Calculated properties

DFT-r2SCAN run on Au2NaRb3Sb2 (No. 6) (remark: doubtful) finished: hole eff. mass (directional harmonic avg.) = 1.409 m0
DFT-r2SCAN run on gamma-Ni2SiO4, -1% axial strain in the [111] direction finished: hole eff. mass (directional harmonic avg.) = 1.355 m0, largest atomic spin magnetic moment = 1.663 μB, E_strain = 0.856 meV atom⁻¹, σ_uniaxial (tensile > 0) = -2.713 GPa [observed: unstrained Ni2SiO4 (Pnma): ordered moment = 2.03 μB (for Ni, 2 K, neutron powder diffraction)]
mTASK run on Rb2SiAsP (No. 46), same cell size and shape as K2SiAsP finished: hole eff. mass (directional harmonic avg.) = 0.920 m0
r2SCAN+D3(BJ) run on C6H10Cl4N4Pt (No. 2) (remark: doubtful) finished: hole eff. mass (directional harmonic avg.) = 4.769 m0
DFT-PBEsol run on MgS (No. 160) finished: hole eff. mass (directional harmonic avg.) = 0.714 m0, arithmetic mean of the Voigt and Reuss shear moduli = 18.00 GPa, Hill-averaged Young's modulus = 48.91 GPa, c11 = 84.77 GPa, c12 = 49.14 GPa
MS1 run on C8H8Br4 (No. 14), at 2 gigapascals finished: hole eff. mass (directional harmonic avg.) = 1.410 m0
r2SCAN+D3(BJ) run on AuCl3 (P21/c) (remark: doubtful) finished: hole eff. mass (directional harmonic avg.) = 2.162 m0
DFT-r2SCAN run on ZrHfCd2N4 (No. 10) (remark: doubtful) finished: hole eff. mass (directional harmonic avg.) = 0.610 m0
DFT (LDA) run on PbCO3 (Pmmn) (remark: doubtful) finished: hole eff. mass (directional harmonic avg.) = 2.617 m0
AM05 run on Zn3PbHg2S6 (P1) (remark: doubtful) finished: hole eff. mass (directional harmonic avg.) = 1.225 m0
DFT-PBEsol run on RhAuRb2F6 (No. 225), same cell size and shape as Rb2AgRhF6 (remark: doubtful) finished: hole eff. mass (directional harmonic avg.) = 4.036 m0
r2SCAN+D3(BJ) run on AlGa7Se5S3 (No. 156), under +6.75% shear between [1-100] and [11-20] finished: hole eff. mass (directional harmonic avg.) = 0.423 m0, E_strain = 13.46 meV atom⁻¹, shearing stress = 2.746 GPa
DFT-r2SCAN run on LaYSiN2O2 (P3m1), on the lattice of LaYCN2O2 (remark: doubtful) finished: hole eff. mass (directional harmonic avg.) = 2.298 m0
LAK run on InAuS2 (No. 84), (001) biaxial strain, ε∥ = +1%, ε⊥ = 0 (remark: doubtful) finished: hole eff. mass (directional harmonic avg.) = 1.544 m0
r2SCAN+D3(BJ)-ATM run on C10H8I2N2Pt (No. 15), at 2 gigapascals finished: hole eff. mass (directional harmonic avg.) = 2.248 m0
rev-vdW-DF2 run on Sr10N4SeS3 (No. 1), (010) plane strained biaxially by -3% finished: hole eff. mass (directional harmonic avg.) = 1.598 m0